crystal & symmetry & case & experimental value & method & remark & result \\
\hline
trigonal Sc$_2$Hf$_2$B$_5$C & No. 164 & - & - & r2SCAN & - & magnetization M 0.0 μB per atom \\
FeWCl6 & Cm & - & - & r2SCAN+U+rVV10 & - & largest site-resolved magnetic moment 3.97 Bohr magnetons; saturation magnetization 0.24 T \\
trigonal BaOs$_2$O$_6$ & No. 162 & - & - & HSE06 & - & largest site-resolved magnetic moment 1.33 Bohr magnetons; saturation magnetization 0.00 T \\
orthorhombic RbF·H$_2$O & No. 64 & - & - & DD-r2SCANH with spin-orbit coupling & - & calculated energy band gap 10.5 eV \\
trigonal Tl$_2$Cd$_3$Se$_4$ & No. 164 & - & - & a Pourbaix diagram (r2SCAN+rVV10, with tabulated energies of ions and oxides) & - & max. dissolved or volatilized atom fraction (O and H not counted, pH 7, E = −0.7 to 0.7 V) 100 %; volume of O-bearing solid corrosion products normalised to the parent volume where the parent is least stable in the −0.7 to 0.7 V window at pH 7 0.0; worst-case Pourbaix instability (pH = 7, E = −0.7 to 0.7 V) 0.50 eV/atom \\
germanane (germanium monohydride) & No. 186 & - & - & r2SCAN & - & average volume per atom 18 Å3/atom \\
monoclinic K$_2$Tl$_4$(CO$_3$)$_3$ & No. 8 & gap: HSE06, wavelength: 589, thickness: 500 & - & r2SCAN with independent particles and HSE06's gap, where absorption reaches 1 per μm & by direct transitions alone, 0.14 eV above the indirect gap & threshold energy hν for an absorption coefficient of 1 per micron 4.46 eV \\
Zr4V8N7 & Cmm2 & - & - & PBE & - & bulk modulus B$_0$ 235 GPa \\
cubic Ni$_3$B$_2$ & No. 225 & - & - & r2SCAN & - & formation energy per atom -0.2 eV/atom \\
CaNi2As2 & I4/mmm & - & - & r2SCAN & - & average volume per atom 16 Å3/atom \\
orthorhombic Li$_3$CuS$_2$ & No. 72 & - & - & PBE & - & average volume per atom 16 Å3/atom \\
Na2EuPt2 & P-3m1 & - & - & PBE & - & magnetization M 1.4 μB per atom \\
orthorhombic Th(SO$_4$)(SeO$_3$) & No. 31 & - & - & HSE06 & - & calculated E$_g$^dir 6.43 eV \\
tetragonal Li$_2$CdGeSe$_4$ & No. 111 & - & - & HSEsol & - & average volume per atom 24 Å3/atom \\
NiAl2GeO6 & R3 & - & - & r2SCAN+U & the magnetic order is undecided & magnetization M 0.0 μB per atom \\
tetragonal Fe2CeP2 & I4/mmm & - & - & PBE & - & formation energy per atom -1.0 eV/atom \\
monoclinic H$_2$Si$_2$CO$_3$ & No. 4 & - & - & HSE06 & - & calculated E$_g$^dir 7.55 eV; density ρ 2.10 g/cm^3; E$_{hull}$ (compound itself excluded from the hull) 36 meV/atom \\
rhombohedral K4RbAs2 & R-3m & - & - & r2SCAN+rVV10 & - & average volume per atom 36 Å3/atom \\
Ni2PdCl6 & P-3m1 & - & - & r2SCAN & - & density ρ 3.73 g/cm^3; E$_{hull}$ (compound itself excluded from the hull) 35 meV/atom; cohesive energy per atom 3.26 eV/atom \\
hexagonal LuAuAl & No. 189 & - & - & r2SCAN & - & density ρ 11.16 g/cm^3; cohesive energy per atom 4.63 eV/atom; density of states at the Fermi level 0.49 per eV per atom \\
paraelectric hexagonal YMnO3 & P63/mmc & - & - & PBEsol+DMFT at 600 K & - & magnetic-ion contribution to the states at the poorer edge of the DMFT gap (0 if there is no gap or a wide band sets it) 65 %; average long-lived magnetic moment of the Mn atoms from DMFT 3.9 Bohr magnetons \\
monoclinic LiSrGaN$_2$ & No. 14 & - & LiSrGaN2 (monoclinic): density = 4.914 g/cm³ (173 K, calculated from X-ray cell) & HSEsol & - & calculated E$_g$^dir 3.21 eV; density ρ 5.04 g/cm^3; E$_{hull}$ (compound itself excluded from the hull) 10 meV/atom \\
orthorhombic CsAuTe & No. 51 & - & - & rev-vdW-DF2 & - & formation energy per atom -0.7 eV/atom \\
antiperovskite Ni$_3$CuN & - & - & - & r2SCAN & - & magnetization M 0.2 μB per atom \\
BaLa3Cr3TiO12 & Pmmm & - & - & r2SCAN+U & - & average volume per atom 12 Å3/atom \\
monoclinic sodium triborate & No. 4 & spin-restricted & - & r2SCAN+rVV10 & - & bulk modulus B$_0$ 81 GPa \\
tetragonal V$_3$O$_6$(AsO$_4$) & No. 115 & - & - & r2SCAN+rVV10 & - & density ρ 3.73 g/cm^3; E$_{hull}$ (compound itself excluded from the hull) 14 meV/atom; cohesive energy per atom 5.50 eV/atom \\
CsPbBrCl$_2$ perovskite & No. 123 & - & CsPbBrCl2 (alloy, Pnma): band gap = 2.88 eV & HSE06 & - & calculated energy band gap 2.3 eV \\
rhombohedral rubidium tetrachloroferrate(III) & No. 146 & - & - & r2SCAN+U+rVV10 & - & density ρ 3.04 g/cm^3; E$_{hull}$ (compound itself excluded from the hull) 52 meV/atom \\
orthorhombic LuTiO$_3$ & No. 62 & transition: Curie & - & r2SCAN fit to orders, mean field & - & mean-field T$_C$ from exchange constants fitted to the energies of magnetic configurations 202 K \\
orthorhombic CoVO$_4$ & No. 63 & - & - & r2SCAN+U & - & formation energy per atom -1.8 eV/atom \\
hexagonal U$_3$Ir$_3$Zn$_3$H$_2$ & No. 189 & - & - & r2SCAN & the magnetic order is undecided & magnetization M 0.0 μB per atom \\